compound, symmetry, case, experimental value, method, remark, top zone-centre optical mode [cm⁻¹]
barium scandium gold oxide Ba2ScAuO4, P4/mmm, lattice parameters set to Ba2ScAgO4 values, -, LDA, without LO-TO splitting, 697
Heusler MnRh2Al, -, -, -, PBEsol, without LO-TO splitting, 308
MnCoNiAl, F-43m, -, -, PBEsol, without LO-TO splitting, 340
Ag2CdGeSe2Te2, C2, -, -, PET-MAD-S 1.6 (machine-learned potential), without LO-TO splitting, 245
TaTiPd2 intermetallic, P4mm, -, -, PET-MAD-S 1.6 (machine-learned potential), without LO-TO splitting, 253
D022 Pd3In, -, "+2.25% strain along [110], no Poisson relaxation", -, HSE06, without LO-TO splitting, 189
GaAlAsSb, R3m, -, -, PBEsol, without LO-TO splitting, 358
CsB2NbO6, R-3m, -, -, r2SCAN+D3(BJ)-ATM, without LO-TO splitting, 1219
Sn3C3Si2, P3m1, -, -, PBEsol, without LO-TO splitting, 626
NbVPd8 intermetallic, Cmmm, -, -, PBEsol, without LO-TO splitting, 254
FrCsAgAlCl6, F-43m, -, -, PBEsol, without LO-TO splitting, 310
Sc4RhIn, P4/mmm, on the lattice of Hf4RhIn, -, MACE-MPA-0 (machine-learned potential), without LO-TO splitting, 186
Ga4P2AsSb, P3m1, -, -, r²SCAN, without LO-TO splitting, 363
lithium copper bismuth sulfide LiCu2BiS4, I-42m, (001) plane strained biaxially by +0.75%, -, HSE06, without LO-TO splitting, 368
silver lead oxide Ag2PbO2, C2/c, "under biaxial strain of +2.4% in the (010) plane, other dimensions fixed", -, r²SCAN, without LO-TO splitting, 464
Pt8Co2ZnHg intermetallic, I4/mmm, -, -, r²SCAN, without LO-TO splitting, 240
SrPdZn intermetallic, P-6m2, -, -, PBEsol, without LO-TO splitting, 193
barium indium oxide Ba3In2O6, I4/mmm, -, -, HSE06, without LO-TO splitting, 576
NaLaS2, R-3m, -, -, PBEsol, without LO-TO splitting, 241
Ba4ZnCd, Cmmm, "-4.5% biaxial strain in the (001) plane, other dimensions held", -, PBEsol, without LO-TO splitting, 116
Sc2HfIr2, P-3m1, "+2.25% uniaxial strain along [11-20], other dimensions held", -, r²SCAN, without LO-TO splitting, 251
AsScSeTe2, R-3m, -, -, r2SCAN+rVV10, without LO-TO splitting, 256
ruthenium platinum oxide RuPtO4, Cmmm, (001) plane strained biaxially by +2.4%, -, r²SCAN, without LO-TO splitting, 681
CoSi, Pnma, +1% uniaxial strain along [010], "unstrained CoSi (B20 cubic, P213): highest zone-centre phonon 423.4 cm⁻¹ (single crystal, 40 K, inelastic neutron scattering)", GFN1-xTB (tight binding), doubtful: it relaxed to a cell whose proportions differ from the given one's by over 8%; without LO-TO splitting, 408